First-principles data

crystal, space group, system, measured, method, remark, result
AgLiF2(11-20), P6_3/mmc, 7.3-Å-thick slab, -, HSE06@PBE, -, calculated smallest direct gap 3.583 eV
TiSTe, P3m1, "atomically thin sheet, 3-layer stack", -, LDA, doubtful, density of states within about 0.2 eV of the Fermi level 0.398 states/eV per atom
ordered Ta0.5Nb0.5C(11-20), P-6m2, 6.1-Å-thick slab, -, RPBE, -, work function 3.29 eV
scandium monogermanide(001), Cmcm, 5.6-Å-thick slab, -, PBE, -, calculated band gap 0.00 eV
half-Heusler PtTiGe, F-43m, -, "a = 5.935 Å (powder, diffraction)", PBE, -, lattice constant a 5.988 Å
Co3Zn2, P3m1, "Al substituting for Co (site 3 of 6), 16.7% Al", -, LDA, -, density of states within about 0.4 eV of the Fermi level 0.863 states/eV per atom; spin polarisation near the Fermi level -28.14 %; largest spin moment on one atom 1.575 μB
elemental silicon, P-1, -, -, PBEsol, -, lattice constant a 3.839 Å; lattice constant b 6.327 Å; lattice constant c 7.164 Å
SnGe3Si4C8, R3m, -, -, PBEsol, -, hole mass (harmonic mean over directions) 0.458 m_e; energy of mixing from SnSiC2 and GeSiC2 in the R3m structure 15.47 meV/atom
WMo3, R-3m, "(0001) surface, 5.4 Å film", -, PBEsol, -, density of states within about 0.2 eV of the Fermi level 1.191 states/eV per atom
Si3C, R3m, -, -, PBEsol, -, volume 14.2 Å³/atom
wurtzite zinc monoselenide(10-10), -, 7.0-Å-thick slab, "ZnSe (F-43m): surface energy = 0.6 J/m² ((110) face, fracture energy, fracture experiments)", PBE, -, surface energy 0.27 J/m2
antifluorite dimagnesium germanide(111), -, 11.1-Å-thick slab, bulk Mg2Ge (Fm-3m): smallest direct gap = 1.64 eV, HSE06@PBE, -, calculated smallest direct gap 1.231 eV
C4Si(10-11), R-3m, 9.5-Å-thick slab, -, PBEsol, -, mean distance to the nearest neighbour 1.575 Å; distance between the film's outermost nuclei 9.778 Å; shortest distance between two atoms 1.338 Å
Al5N2P2As(11-20), R3m, 5.4-Å-thick slab, -, r2SCAN, -, ionization potential 5.36 eV
Al3GaSb3As, Amm2, -, -, PET-OMat-S (machine-learned potential), -, volume 28.6 Å³/atom
Mo2S3Se, -, sheet, -, PBEsol, -, electron affinity 4.00 eV
AlScInLuO6, R3, "neutral Al-on-Sc antisite defect (Al_Sc), 40-atom supercell, referenced to the pure elements", -, PET-OMat-S+D3(BJ) (machine-learned potential), -, formation energy 1.97 eV
ordered Zn0.25Cd0.75O, Pm-3m, -, -, PBEsol, -, volume 12.2 Å³/atom
Al2CuIr, P6_3mc, -, -, PBEsol, -, volume 14.4 Å³/atom
Ca3BN3, P4/mmm, "(110) surface, 10.1 Å film", -, PBE, -, surface energy 0.58 J/m2
SnSSe, P6_3mc, "atomically thin sheet, 2-layer stack", -, MS2, doubtful, ionization potential 6.61 eV
NiPt2Fe(110), P4/mmm, 5.8-Å-thick slab, -, PBE, -, magnetic moment 1.16 μB/atom
TiZrSrBaO6, Pm, -, -, rev-vdW-DF2, -, electron effective mass 0.69 m_e
TaC, I4/mmm, -, "TaC (face-centred cubic, Fm-3m): density = 14.4 g/cm³ (theoretical density)", PBEsol, -, lattice constant a 3.141 Å; lattice constant c 4.446 Å; density 14.61 g/cm³; mean distance to the nearest neighbour 2.221 Å; mean distance from Ta to its 6 nearest neighbours 2.222 Å